Q: What does MS2 give for monoclinic strontium chromate?
A: The calculated min. direct gap is 3.13 eV.

Task: estimate the r2SCAN0 result for zinc-blende ZnS.
Answer: elastic constant C33 110 GPa, elastic constant C44 50.8 GPa and elastic constant C66 50.8 GPa
Experimentally, it has a C44 of 46.2 GPa (cubic ZnS structure).

Q: What does r2SCAN give for orthorhombic cesium lead tribromide (Pnma)?
A: The cohesion energy is 2.99 eV/atom.

Q: What does r2SCAN give for MnP-type iridium monosilicide (Pnma)?
A: The length of lattice vector a is 5.536 Å, the b-axis length is 3.263 Å and the c is 6.257 Å.
In experiments on it, a = 5.546 Å (powder, on the paper's own axes).

Q: What does SCAN give for 1T-HfTe2 (P-3m1)?
A: The length of lattice vector a is 3.970 Å and the c is 6.933 Å.
Experiment gives it a = 3.95, c = 6.69 Å (1T).

Task: estimate the r2SCAN+rVV10 result for ZnTe (F-43m).
Answer: ε∞ 7.76
In the lab, it shows an electronic permittivity of 7.4.

Task: estimate the G0W0 from r2SCAN, plus r2SCAN's shift by spin-orbit coupling result for orthorhombic PdSe2 (Pbca) (on the r2SCAN structure).
Answer: calculated energy gap 0.8 eV
In the lab, it shows a band gap of 0.4 eV (distorted pyrite-type orthorhombic).

Q: What does vdW-DF-cx give for CoB (cobalt monoboride) (Pnma)?
A: The length of lattice vector a is 5.109 Å, the b-axis length is 3.060 Å and the c is 3.896 Å.
When it is measured, a = 5.25, b = 3.042, c = 3.956 Å (powder X-ray diffraction, on the paper's own axes).